Eu1 P12 Ru4 [No. 204]; hybrid DFT (HSE06); net magnetization: 0.40 μ_B/atom [observed: saturation moment per atom = 0.35 μB (filled skutterudite, single crystal, 2 K, near saturation at 0.3 T)]
Cd6 S5 Se1 [No. 156]; DFT-PBEsol; bulk modulus B: 60 GPa
Al1 As3 Ga2 [No. 44], (001)-plane biaxial strain: +0.8%; DFT-PBEsol; atomic volume: 23.2 A^3/atom
Ni1 Si4 Ti1 [No. 22], at a pressure of 20 GPa; LDA (VWN); near-Fermi-level density of states (DOS, window half-width ≈ 0.2 eV): 0.540 states/eV per atom
TaTi3 [Fm-3m]; DFT-PBEsol (remark: doubtful); E_form: 0.09 eV atom⁻¹
Mo3 Re1 S8 [No. 6], +1.6% biaxial strain in (001), no Poisson relaxation; GFN1-xTB (tight binding) (remark: doubtful: it relaxed to a cell whose proportions differ from the given one's by over 8%); calculated band gap: 0.00 eV
Al2 Ga1 P2 Sb1 [No. 44]; vdW-DF; lowest Γ-point phonon frequency excluding acoustic modes (imaginary reported as negative): 75.02 cm-1
In5 Sb1 Se9, nanosheet; PET-OMAD-S (machine-learned potential); E_form: -0.44 eV atom⁻¹
Cd2 Hg1 S1 Te2 [No. 156]; DFT-PBEsol; E_form: -0.33 eV atom⁻¹
N4 V3 Zr1 [No. 221]; MACE-MPA-0 (machine-learned potential); atomic volume: 9.7 A^3/atom
Mo1 N2 Ta1 [No. 123]; DFT-PBEsol (remark: doubtful); near-Fermi-level density of states (DOS, window half-width ≈ 0.2 eV): 0.565 states/eV per atom
Ti4CN3 [Cmmm], -2% biaxial strain in the (001) plane; DFT-PBEsol; near-Fermi-level density of states (DOS, window half-width ≈ 0.2 eV): 0.349 states/eV per atom; ΔE vs. the undeformed cell: 15.41 meV atom⁻¹; mean biaxial stress (tension positive): -13.24 GPa
MgGeTi2O6 [R3]; rev-vdW-DF2; orientationally averaged effective hole mass (harmonic average): 7.001 m₀
Ti4PtSi3 [Pm]; DFT-PBE; shortest Pt–X distance (X in the first shell): 2.436 Å; distance from platinum to the furthest atom in its first coordination sphere: 2.816 Å
Al3 O8 Sc1 Zn2 [No. 166], (0001)-plane biaxial strain: -0.8%; WC; calculated Eg (direct): 3.670 eV
Ni3 Pd1 [No. 225], at a pressure of 2 GPa; DFT (LDA); net magnetization: 0.44 μ_B/atom [observed: Ni0.75Pd0.25 (alloy, Fm-3m) at ambient pressure: saturation moment per atom = 0.59 μB]
silver aluminum ditelluride [No. 160]; MACE-MPA-0 (machine-learned potential); atomic volume: 32.0 A^3/atom [observed: AgAlTe2 (I-42d): volume = 29.31 Å³/atom (diffraction)]
Al2 Ga2 O8 Si1 [No. 12]; DFT (r2SCAN); static k value: 9.7
Co6 Rh1 Ru1 [No. 25], sheared by +3.6% between the [010] and [001] axes; DFT-PBEsol; near-Fermi-level density of states (DOS, window half-width ≈ 0.2 eV): 1.140 states/eV per atom; spin polarization around the Fermi energy: -10.34 %; maximum atom-resolved spin moment: 1.636 μ_B; ΔE vs. the undeformed cell: 5.045 meV atom⁻¹; σ_shear: 3.974 GPa
HfTiO2S2 [Cmmm]; DFT-PBEsol; unit-cell parameter a: 6.678 Å; unit-cell parameter b: 8.650 Å; c lattice constant: 3.151 Å; ρ_calc: 5.884 g/cm^3; mean nearest-neighbour distance: 2.159 Å; shortest O–X distance (X in the first shell): 1.995 Å
Ba3B2N4 [P212121], +0.8% biaxial strain in the (001) plane; DFT-PBEsol (remark: doubtful); orientationally averaged effective hole mass (harmonic average): 4.195 m₀
Bi1 O6 Sr2 Ta1 [No. 123]; DFT-PBE; atomic volume: 15.6 A^3/atom
Ga2 Li3 S6 Sc1, nanosheet; DFT-PBEsol; IP: 6.93 eV
ordered Cd0.1Zn0.9 [No. 38], (001)-plane biaxial strain: -0.75%; DFT (r2SCAN); atomic volume: 14.9 A^3/atom